According to DFT-PBE, the (11-20) surface of InAlPSb (space group R3m) (6.4 Å film) has a surface formation energy of 0.4 J/m².
At the DFT (LDA) level, GeSc₂S₄ (1 0 0) (space group I4̄m2, no. 119) (slab thickness = 5.2 Å) shows an electron affinity (EA) of 4.3 eV.
According to DFT (LDA), a sheet of WMoSTe3 (space group C2/m) (1 layer) has a ΔHf of -0.3 eV per atom.
At the DFT-PBE level, Mg substituting for Zn in CuZn (space group R-3m) (1 in 16) shows a DOS within ~0.4 eV of EF of 0.271 states/eV per atom.
At the SevenNet-l3i5 (machine-learned potential) level, TlCl (thallous chloride) (space group Fm3̄m, no. 225) shows a cell volume per atom of 35 Å^3/atom. Measurements on TlCl (Pm-3m) find a volume of 29.68 Å³/atom (diffraction).
At the BLYP level, Mg2SnP2 (space group P-4m2) shows a calculated band gap of 0.0 eV.
At the DFT-PBE level, the (11-20) surface of PbSnTe2 (space group R-3m) (6.7 Å film) (remark: doubtful: it includes the strain energy of another functional's geometry) shows a surface formation energy of 0.4 J/m².
According to MACE-MPA-0 (machine-learned potential), CdAl₂HfO₆ (space group P3̄m1, no. 164) has a bulk modulus K of 163 GPa.